{"compound": "Mg3Ni4In", "space_group": "P4/mmm", "method": "DFT-r2SCAN", "volume per atom [A^3/atom]": 14}
{"compound": "C13H13Cl2CuN3OS", "space_group": "P-1", "method": "r2SCAN+rVV10", "volume per atom [A^3/atom]": 10}
{"compound": "Fe3Y2B6", "space_group": "Cmmm, No. 65", "method": "DFT-r2SCAN", "volume per atom [A^3/atom]": 11}
{"compound": "PuSr2CsO5", "space_group": "Immm, No. 71", "method": "DFT-r2SCAN", "volume per atom [A^3/atom]": 18}
{"compound": "ZnLa3", "space_group": "Immm, No. 71", "method": "DFT-r2SCAN", "volume per atom [A^3/atom]": 32}
{"compound": "Mn16SiC4", "space_group": "C2/m", "method": "DFT-r2SCAN", "volume per atom [A^3/atom]": 11, "measured": "volume 10.61 Å³/atom (293 K, diffraction)"}
{"compound": "FeMnSi", "space_group": "P-62m, No. 189", "method": "DFT-r2SCAN", "volume per atom [A^3/atom]": 12}
{"compound": "Y2AtCl2", "space_group": "C2/m", "method": "r2SCAN+rVV10", "volume per atom [A^3/atom]": 29}